A 2D sheet of Bi4Sb2Te9 was studied in LDA, where its conduction band minimum below the vacuum level equals 4.77 eV.

Within HSE06, the (010) surface of YScInN3 in Imm2 (7.1 Å film) is found to have a conduction band minimum below the vacuum level of 2.07 eV.

The (1 1 0) surface plane of tetragonal GeSiO4 in #109 (4.3 Å thick layer) was studied in HSE06@PBE, where its conduction band minimum below the vacuum level equals 5.05 eV.

Within PBE+D3, the (1 0 0) surface plane of monoclinic KAgSb2S4 in #5 (13.6 Å thick layer) is found to have a conduction band minimum below the vacuum level of 3.36 eV.

Within HSE06@PBE, a 2D sheet of α-germanium(II) selenide (layer count 4) is found to have a conduction band minimum below the vacuum level of 3.52 eV. Experimentally, GeSe (Pnma) has an electron affinity of 4.27 eV (ionisation energy less the band gap).

Within PBEsol, a 2D sheet of rhombohedral MoW3S8 in #160 (layer count 2) (remark: doubtful) is found to have a conduction band minimum below the vacuum level of 4.05 eV.

A sheet of Hf2TiS6 in C2/m (1 layer) was studied in r2SCAN, where its conduction band minimum below the vacuum level equals 5.62 eV.

Within PBEsol, the (1 1 0) surface plane of rock-salt lithium chloride in #225 (9.0 Å thick layer) is found to have a conduction band minimum below the vacuum level of 1.54 eV.